Simulation summary

According to DFT-LDA, delafossite CuAlO2 in R-3m has a V/N of 10 Å^3/atom. In the lab, it shows a volume of 10.04 Å³/atom (diffraction).
According to DFT-LDA, ScGaN2 in P3m1 (remark: doubtful) has an orientationally averaged effective hole mass (harmonic average) of 0.734 m₀.
At the GGA-PBEsol level, Al₅NbTaTi in P4/mmm, no. 123 (remark: without LO-TO splitting) shows a highest optical phonon frequency at Γ of 333 cm⁻¹.
According to GGA-PBEsol, ordered Mg₀.₅Zn₀.₅Se in R3̄m, no. 166 (-2.4% uniaxial strain along [0001]) has a K0 of 77 GPa.
At the GGA-PBEsol level, W2Ta in P-3m1 shows a ρ(300 K) of 4 micro-ohm cm.
According to MS2, ScInN2 in P4/mmm (remark: doubtful) has an orientationally averaged effective hole mass (harmonic average) of 0.575 m₀.
At the GLLB-SC level, AlBP₂ in R3m, no. 160 shows a theoretical energy band gap of 1.0 eV.
At the CHGNet 0.3.0 (machine-learned potential) level, IrLaBa₂O₆ in R3̄, no. 148 shows a V/N of 16 Å^3/atom.